With r²SCAN, we obtain for the (100) surface of TiWO5 (Pmn21) (9.4 Å film) a VBM depth below vacuum of 6.84 eV.
With r²SCAN, we obtain for a sheet of PbGeAs2 (Cm) (2 layers) a calculated E$_g$^dir of 0.525 eV.
Calculations on OsRuB$_4$ (Pmm2) with GGA-PBE yield a density of electronic states g(E) within roughly 0.2 eV on either side of the Fermi level of 0.213 states/eV per atom.
Calculations on CdHg$_3$Se$_2$Te$_2$ (Cmm2) with LDA yield a shear modulus (VRH average) of 14.17 GPa, an E$_{VRH}$ of 38.87 GPa, a ν$_H$ of 0.372, a speed of sound (longitudinal, polycrystalline) of 3.027 km s⁻¹, a transverse wave speed c$_T$ in a polycrystalline solid of 1.367 km s⁻¹ and a Debye temperature from elastic constants of 146.3 K.
With GGA-PBEsol, we obtain for PtCrSb$_2$ (P-3m1) a density of electronic states g(E) within roughly 0.2 eV on either side of the Fermi level of 0.612 states/eV per atom, a Fermi velocity averaged over the Fermi surface of 5.147 10⁵ m/s, a spin polarisation near the Fermi level of -6.02 %, a shear modulus (VRH average) of 38.56 GPa, an E$_{VRH}$ of 102.7 GPa and an elastic stiffness constant C$_{11}$ of 138.3 GPa.
Calculations on the (010) surface of K3Na2Cl5 (Immm) (12.1 Å film) with HSE06@PBE yield an electron affinity (EA) of 1.07 eV.
Calculations on Au substituting for Mg in Mg2Ag5 (Immm) (25% Au) with revTPSS yield a density of electronic states g(E) within roughly 0.4 eV on either side of the Fermi level of 0.281 states/eV per atom.
Calculations on a Hf$_{\mathrm{Ti}}$ center in delta-titanium(II) hydride (Fm-3m) (1 in 16) with GGA-PBEsol yield a substitution energy of 0.11 eV.
Calculations on Cl substituting for S (next to 3 Cd and 1 Hg) in Cd2HgS2Te (P3m1) (1 in 8) with GGA-PBEsol yield a substitution energy of 0.22 eV.
With HSE06+D3(BJ), we obtain for a GaAlPSb(11-20) slab (P3m1) (4.1 Å film) an electron affinity (EA) of 3.62 eV.
With GGA-PBEsol, we obtain for a Va$_{\mathrm{C}}^{0}$ center (site 3 of 3) in Ti$_8$C$_5$ (R-3m) (26-atom cell) an average outward displacement of the defect's nearest neighbors of 0.059 Å and a greatest distance moved by any host atom of 0.068 Å.
With PBE+D3(BJ), we obtain for a 2D form of rhombohedral indium(II) selenide (2 layers) an electron affinity (EA) of 4.59 eV. In the lab, InSe (layered, R3m) shows an electron affinity of 4.45 eV (few layers).
With GGA-PBE, we obtain for In$_3$As$_2$Sb (Cm) a shear modulus (VRH average) of 22.22 GPa, an E$_{VRH}$ of 56.95 GPa, a ν$_H$ of 0.281 and an empirically estimated Vickers hardness of 3.355 GPa.
With r²SCAN, we obtain for a Si$_{\mathrm{Al}}$ center (4-fold site) in Al$_2$NP (R3m) (1 in 26) a calculated largest eigenvalue gap in the neighborhood of the Fermi level of 0.499 eV and a calculated energy gap between occupied and unoccupied states of 0.000 eV.
Calculations on ZrTiSi$_4$ (F222) with GGA-PBE yield an a-axis lattice constant of 4.971 Å, a lattice parameter b of 8.514 Å and a c-axis length of 8.791 Å.
With PET-OMAD-S (machine-learned potential), we obtain for a Va$_{\mathrm{Se}}^{0}$ center (site 3 of 7) in W$_4$Se$_7$Te (Cm) (24-atom cell, from the pure elements) (remark: doubtful: it includes the strain energy of another functional's geometry) a formation energy E$_f$ of 3.20 eV.
Calculations on the (010) surface of Al4PAs3 (Cm) (7.9 Å film) with r²SCAN yield a specific surface energy of 0.80 J/m².
Calculations on a 2D form of Mg$_2$ZnCl$_6$ with HSE yield a calculated E$_g$ of 6.46 eV.
Calculations on a CaF2-type cobalt disilicide(111) slab (18.6 Å film) with GGA-PBE yield an average nearest-neighbour interatomic distance of 2.317 Å, a slab thickness d between the centres of the outermost atoms of 16.94 Å and a shortest nearest-neighbor distance of 2.298 Å.
Calculations on a cubic aluminium nitride(110) slab (F-43m) (10.8 Å film) with RPBE yield a specific surface energy of 2.27 J/m².
Calculations on Ge2SeS3 (P1) with GGA-PBEsol yield a calculated density of 3.346 g/cm³, an average nearest-neighbour interatomic distance of 2.254 Å, an a-axis lattice constant of 6.845 Å, a lattice parameter b of 6.999 Å, a c-axis length of 11.92 Å and an average distance d$_{avg}$ from Se to the 2 nearest atoms of 2.369 Å.
Calculations on a Cd$_2$Zn$_3$S$_5$(11-20) slab (R3m) (5.9 Å film) with AM05 yield a VBM depth below vacuum of 6.10 eV.
With r²SCAN, we obtain for a neutral Zr vacancy in anatase-type ZrO2 (I41/amd) (30-atom cell) a total spin magnetic moment of the cell of 4 μB and a largest local magnetic moment (spin contribution) of 0.642 μB.
Calculations on a Co$_2$Cu(001) slab (C2/m) (11.3 Å film) with RPBE yield a total magnetic moment per atom of 1.14 μ_B/atom.